First-principles data

WC predicts that NiAs-type titanium arsenide has an atomic volume of 17 Å³/atom.

PBEsol gives intermetallic MoW₂ (space group I4/mmm) a computed band gap of 0.0 eV.

PBEsol gives InGaN₂ (indium gallium nitride) (space group P3m1) (-2% biaxial strain in the (0001) plane) an elastic stiffness c33 of 348.8 GPa, an elastic stiffness c44 of 56.20 GPa, a ΔE vs. the undeformed cell of 11.28 meV per atom, an average in-plane normal stress (+ tensile, − compressive) of -6.463 GPa, a Voigt-Reuss-Hill Poisson ratio ν_VRH of 0.318 and a longitudinal acoustic velocity (polycrystalline average) of 6.298 km/s.

PBEsol gives C (space group Fd-3m) (+1.6% biaxial strain in the (001) plane, other dimensions held) a mean NN distance of 1.554 Å, a shortest C nearest-neighbour distance of 1.554 Å and a distance from carbon to the furthest atom in its first coordination sphere of 1.554 Å.

PET-OMAD-S (machine-learned potential) gives intermetallic Ni₂Ga₃ (space group P3̄m1) (+2% biaxial strain in the (0001) plane, other dimensions held) a ΔE vs. the undeformed cell of 9.536 meV per atom and an average in-plane normal stress (+ tensile, − compressive) of 5.325 GPa.

PBE gives chalcopyrite CdSnAs2 (space group I-42d) an atomic volume of 29 Å³/atom.

LDA predicts that half-Heusler PdTiGe has a harmonic average of the effective mass of holes over crystal directions of 0.835 mₑ, an isotropic shear modulus μ (Hill approximation) of 58.39 GPa, a Hill Young's modulus E_H of 156.4 GPa, an elastic stiffness c11 of 209.4 GPa and an elastic stiffness c12 of 138.6 GPa.

PBEsol predicts that rocksalt zirconium nitride (space group Fm3̄m) (-2.25% biaxial strain in the (001) plane, other dimensions held) has an in-plane ρλ product of 6.277 10⁻¹⁶ Ω m², a ρ_0λ along c of 6.547 10⁻¹⁶ Ω m², a ΔE vs. the undeformed cell of 28.10 meV per atom and an average in-plane normal stress (+ tensile, − compressive) of -18.13 GPa.

r2SCAN predicts that Hf2Ge (space group I4/mcm) (-2.4% biaxial strain in the (001) plane) (remark: doubtful: the k-mesh, or the interpolation on it, may be too coarse) has a density of states within about 0.2 eV of the Fermi energy of 0.398 states/eV per atom.

PBEsol predicts that Nb₂HfCN₂ (space group P3̄m1) (remark: without LO-TO splitting) has a highest phonon wavenumber at q = 0 (without LO–TO splitting) of 656 cm-1.

PBEsol predicts that cooperite (platinum(II) sulfide) (-2.25% uniaxial strain along [001]) has a bulk modulus B of 156 GPa.

PBEsol gives sphalerite (zinc sulfide) (+1.5% biaxial strain in the (001) plane) (remark: doubtful) a strain component in the direction normal to (001) of -1.868 %.

PBE gives rocksalt potassium chloride (space group Fm3̄m) a harmonic average of the effective mass of holes over crystal directions of 1.789 mₑ.

PBEsol gives beta-HgS (space group F-43m) (remark: without LO-TO splitting) a highest phonon wavenumber at q = 0 (without LO–TO splitting) of 167 cm-1. As measured, HgS (F-43m) has a highest zone-centre phonon of 177 cm⁻¹ (film, optical spectra).

PBEsol gives greenockite (cadmium sulfide) an atomic volume of 25 Å³/atom. In the lab, CdS (P63mc) shows a volume of 25.12 Å³/atom (diffraction).

PW91 gives AlZr₂N MAX phase (remark: doubtful: it includes the strain energy of another functional's geometry) a formation energy of -1.1 eV/atom.

PET-OMAD-S (machine-learned potential) gives hexagonal lanthanum oxide (remark: doubtful: it relaxed to a cell whose proportions differ from the given one's by over 8%) an atomic volume of 16 Å³/atom. Experimentally, La2O3 (Ia-3) has a volume of 18.62 Å³/atom (diffraction).

GW (G0W0 from PBE) predicts that B1 calcium sulfide (+2.4% biaxial strain in the (001) plane, other dimensions held) has a computed lowest direct bandgap of 5.041 eV. Experimentally, unstrained CaS (NaCl type, Fm-3m) has a smallest direct gap of 5.34 eV (single crystal, 2 K, direct gap at X point).

PET-OMAD-S (machine-learned potential) gives SrGa₂ (strontium digallide) (space group P6/mmm) an elastic stiffness c44 of 24.86 GPa, a Voigt-Reuss-Hill Poisson ratio ν_VRH of 0.222, a longitudinal acoustic velocity (polycrystalline average) of 3.887 km/s, a S-wave velocity of the polycrystalline material of 2.325 km/s and a θ_D^el of 261.9 K.

LDA (VWN) gives wurtzite beryllium oxide an electron effective mass m* of 0.62 mₑ.

AM05+SOC gives WC-type tantalum nitride (+1.5% uniaxial strain along [1-100]) a density of states within about 0.2 eV of the Fermi energy of 0.026 states/eV per atom.

r2SCAN gives TiNbMo2 (space group P2/m) a bulk modulus B of 201 GPa.

LDA predicts that intermetallic Li₂RhIn (space group F4̄3m) has a density of states within about 0.2 eV of the Fermi energy of 0.341 states/eV per atom and a Fermi-surface average of v_F of 7.727 10⁵ m/s.

PET-OMAD-S (machine-learned potential) predicts that intermetallic LiZn₃ (space group P6₃/mmc) has an atomic volume of 13 Å³/atom.

HSE06 predicts that wurtzite boron phosphide (space group P6₃mc) (at 1.5 GPa) has a computed lowest direct bandgap of 3.635 eV. In the lab, BP (F-43m) shows a smallest direct gap of 4.25 eV (film, photo- and electroreflectance).

EAM (force field) gives intermetallic TaMo₂ (space group I4/mmm) an atomic volume of 16 Å³/atom.

PBE predicts that B2 RuAl (space group Pm-3m) has a density of states within about 0.4 eV of the Fermi energy of 0.756 states/eV per atom, an orientationally averaged unscreened plasma frequency of 7.673 eV and a direction-averaged ρλ of 5.634 10⁻¹⁶ Ω m².

PBE gives TaVN2 (space group P-6m2) an atomic volume of 10 Å³/atom.

LDA gives wurtzite AlN (space group P63mc) an electron effective mass m* of 0.32 mₑ.

r2SCAN gives half-Heusler NiMgSb (space group F4̄3m) a density of states within about 0.2 eV of the Fermi energy of 0.461 states/eV per atom and a Fermi-surface average of v_F of 6.977 10⁵ m/s.

WC gives SiPt (space group Pmma) (remark: doubtful) a Fermi-surface average of v_F of 6.311 10⁵ m/s.

PBEsol gives Cd₂PbS₃ (cadmium lead sulfide) (space group I4̄m2) (remark: doubtful: the cell is unstable against strain in DFT) an elastic stiffness c11 of 70.51 GPa, an elastic stiffness c12 of 35.17 GPa, an elastic stiffness c13 of 49.14 GPa, an elastic stiffness c33 of 67.27 GPa and an elastic stiffness c44 of -117.3 GPa.